Simulation summary

[HSE06 hybrid DFT] trigonal Al3CoNi in P3m1, #156, at the lattice parameters of Al3NiPt: bulk modulus B = 93 GPa
[HISS] trigonal Sc3Au2Cu in P-3m1, #164: calculated bandgap = 0.00 eV
[HSE06@PBE] orthorhombic CdZn3S3Se in Amm2, #38: calculated smallest valence-to-conduction band gap at the same k-point = 2.043 eV
[DFT (PBEsol)] In3AlSb4 in P2/m: cell length a = 7.261 Å, b-axis lattice constant = 4.198 Å, c lattice constant = 7.358 Å, D_calc = 6.733 g cm⁻³, ⟨dNN⟩ = 2.918 Å, β (conventional cell) = 109.3 degrees
[HSE06 hybrid DFT] tetragonal KNaTlPO4 in I-4, #82: heat of formation = -2.03 eV per atom
[PET-OMat-S (machine-learned potential)] orthorhombic Lu2GaSi2 in Immm, #71: bulk modulus B = 90 GPa
[HISS] orthorhombic YCrFeCoC in Pmmm, #47, -4.5% (001) biaxial strain, out-of-plane dimension fixed: net magnetic moment μ = 0.98 μB/atom
[BEEF-vdW] rhombohedral ScBi2Te4 in R-3m, #166: electronic DOS in a window of about ±0.2 eV centered on the Fermi energy = 0.666 states/eV per atom
[r²SCAN+D4+SOC] monoclinic C2H6Cd in P21/c, #14, P = 6 GPa: calculated smallest valence-to-conduction band gap at the same k-point = 4.295 eV
[DFT (PBEsol)] Ga2AlB2P5 in R3m, +2% uniaxial strain along [0001]: calculated smallest valence-to-conduction band gap at the same k-point = 0.800 eV
[DFT-LDA] tetragonal NaAgC2 in P42/mmc, #131 (remark: without LO-TO splitting): highest optical phonon frequency at Γ = 2052 cm-1 [observed: NaAgC2 (P4/mmm): highest zone-centre phonon = 1965 cm⁻¹ (powder, Raman)]
[DFT (PBEsol)] orthorhombic Ba2SrY3Ag3Sn3 in Imm2, #44: electronic DOS in a window of about ±0.4 eV centered on the Fermi energy = 0.603 states/eV per atom
[SevenNet-l3i5+D3(BJ) (machine-learned potential)] monoclinic O2BrF in Cc, #9, P = 1 GPa: volume = 15.2 Å^3/atom
[r2SCAN meta-GGA] hexagonal CuPd6Sb2 in P-62m, #189: D_calc = 10.74 g cm⁻³, ⟨dNN⟩ = 2.627 Å, cell length a = 7.196 Å, c lattice constant = 3.260 Å, mean first-shell distance ⟨R⟩ for the Pd site = 2.838 Å
[r2SCAN meta-GGA] CaAgTeF in P4/nmm, +1% uniaxial strain along [001], other dimensions held: average electron effective mass = 0.26 m_0
[r2SCAN meta-GGA] monoclinic Ag2SnSbSe4 in P2/m, #10, (001) biaxial strain, ε = -3.6%: cell length a = 6.710 Å, b-axis lattice constant = 3.909 Å, c lattice constant = 7.255 Å, D_calc = 7.085 g cm⁻³, ⟨dNN⟩ = 2.798 Å, shortest Se–neighbor distance in the first coordination shell = 2.777 Å
[DFT (PBEsol)] Cd3HgS2Te2 in Pmm2: volume = 29.3 Å^3/atom
[rev-vdW-DF2] rhombohedral Ge3SeS5 in R3, #146: heat of formation = -0.29 eV per atom
[HSE06 hybrid DFT] MnNiGa in P63/mmc (remark: doubtful: it includes the strain energy of another functional's geometry): heat of formation = -0.32 eV per atom
[r2SCAN meta-GGA] triclinic HgGa2Te2Se2 in P1, #1: bulk modulus B = 34 GPa
[rVV10+SOC] MnB2 in P6/mmm, +2.4% uniaxial strain along [0001], other dimensions held: net magnetic moment μ = 0.00 μB/atom [observed: unstrained MnB2 (P6/mmm): saturation moment per atom = 0.19 μB (per Mn atom, corrected for Mn3B4 impurity)]
[r²SCANh] monoclinic silver tetrachloroaurate (AgAuCl4) in C2/m, #12, +1.5% strain applied along the [001] axis: calculated smallest valence-to-conduction band gap at the same k-point = 1.861 eV
[optB86b-vdW] cubic dinickel silicide (Ni2Si) in Fm-3m, #225: softest optical mode frequency at q = 0 (negative if unstable) = 240.7 cm-1
[HSE06+D3(BJ)] orthorhombic CrCoTe in Cmcm, #63, P = 4 GPa: electronic DOS in a window of about ±0.2 eV centered on the Fermi energy = 0.330 states/eV per atom, isotropic shear modulus μ (Hill approximation) = 70.65 GPa, Young's modulus (Voigt–Reuss–Hill average) = 174.0 GPa, ν (Hill average) = 0.231
[PET-MAD-S 1.6 (machine-learned potential)] NbTiCSi in R3m: volume = 13.5 Å^3/atom
[MACE-MPA-0 (machine-learned potential)] tetragonal Y4HfAu5 in P4/mmm, #123: heat of formation = -0.77 eV per atom
[DFT (PBEsol)] monoclinic Sc2In2P3F3 in C2, #5: volume = 19.9 Å^3/atom
[r²SCAN+D3(BJ)] monoclinic AgCuZn4 in C2/m, #12, (100) biaxial strain, ε = -4.5%: volume = 13.4 Å^3/atom
[r2SCAN meta-GGA] Li8Ge in I4/mmm: D_calc = 1.344 g cm⁻³
[DSH] SrYF5 in P4/mmm, on the lattice of SrLaF5: calculated bandgap = 11.01 eV
[MACE-MPA-0 (machine-learned potential)] monoclinic BaZrGeO5 in C2/c, #15: isotropic shear modulus μ (Hill approximation) = 41.52 GPa, Young's modulus (Voigt–Reuss–Hill average) = 110.0 GPa, ν (Hill average) = 0.325, longitudinal wave velocity of the polycrystalline aggregate = 5.621 km/s, transverse elastic wave velocity in the polycrystal = 2.865 km/s, Debye characteristic temperature from elastic data = 382.2 K
[rVV10+SOC] Mo2CrS2Se4 in P3m1 (remark: not the ground state; doubtful): calculated bandgap = 0.00 eV